Cs2SnF6 in Fm-3m, #225; PBEsol; volumetric mass density: 4.346 g/cm3; average nearest-neighbor distance ⟨dNN⟩: 2.264 Å; lattice parameter along the a axis: 9.134 Å; mean bond length between the Sn site and its 6 nearest neighbours: 1.985 Å
YGe2TaO6 in Fm-3m; LDA; E_f: -2.19 eV/atom
HfTaSn2S8, freestanding sheet, -1.5% equibiaxial in-plane strain; PBEsol; DOS within ~0.2 eV of EF: 0.130 states/eV per atom; strain-induced change in total energy: 5.047 meV/atom; mean in-plane stress (σxx + σyy)/2 (negative in compression): -1.421 N/m
Pb3ZrTi2O9 in Pmm2, #25, (001)-plane biaxial strain: -0.5%; PET-MAD-S 1.6 (machine-learned potential); strain-induced change in total energy: 0.371 meV/atom; direction-averaged in-plane stress σip (positive for tension): -0.865 GPa
Co in Fd-3m, #227; PET-OMat-S (machine-learned potential); Hill-averaged shear modulus GH: 77.56 GPa; aggregate Young's modulus Y (VRH): 202.4 GPa; energy with respect to the hexagonal close-packed structure: 205.9 meV/atom; Poisson's ratio (Hill): 0.305; longitudinal acoustic velocity (polycrystalline average): 5.674 km/s; aggregate shear-wave velocity VS: 3.006 km/s; vs lab value: Co (P63/mmc): shear modulus = 77.47 GPa (averaged experimental value referred to 0 K), Young's modulus = 211 GPa (modulus in tension), Poisson's ratio = 0.32 (single crystal, Voigt-Reuss average of measured single-crystal constants), longitudinal speed of sound = 5.73 km/s (298 K), transverse speed of sound = 3000 m/s
FePtNiGa in F-43m; PBEsol; magnetic moment: 0.84 μ_B/atom
SnPt2Se6, freestanding sheet, +2% equibiaxial in-plane strain; PBE; theoretical energy gap: 1.13 eV
MgLa6Al in P4/mmm, #123; PBEsol; E_f: -0.11 eV/atom
CrTi2VC4 in C2/m, #12, ε_biax = +1.6% in the (100) plane, all other strains zero; r2SCAN; average nearest-neighbor distance ⟨dNN⟩: 2.111 Å; minimum distance from Ti to its nearest neighbors: 2.156 Å; distance from Ti to its farthest first-shell neighbor: 2.161 Å
B2 NiAl in Pm-3m, #221, uniaxial strain ε = -1% along [111]; LDA; mean atomic volume: 11.3 A^3/atom; vs lab value: unstrained NiAl (Pm-3m): volume = 11.96 Å³/atom (diffraction)
CaZrO3 in Cm, #8, (010)-plane biaxial strain: -1.6%; r2SCAN; theoretical minimum direct energy gap: 3.703 eV
AlGa2N3 in Cc, #9, uniaxial strain ε = -0.5% along [100]; PET-OMat-S (machine-learned potential); mean atomic volume: 11.3 A^3/atom
ordered Si0.5Ge0.5 in Imm2, #44; GW (G0W0@PBE); theoretical energy gap: 0.98 eV; vs lab value: Si0.5Ge0.5 (alloy, amorphous): optical gap = 1.43 eV (film, hydrogenated a-Si,Ge:H, about 50 at.% Ge, magnetron sputtered, Tauc plot)
Li2NiH4 in I4/mmm, #139, keeping the Li2PdH4 lattice; HSE06; theoretical energy gap: 2.02 eV
CuAlCl4 in P-42c, +4.5% shear strain between [001] and [110]; PBEsol; harmonic mean of the directional hole effective masses: 2.528 m_0; strain-induced change in total energy: 1.844 meV/atom; stress in shear: 0.546 GPa
cubic NbC; PBEsol; E_f: -0.65 eV/atom; vs lab value: formation enthalpy = -140.7 kJ/mol (298 K)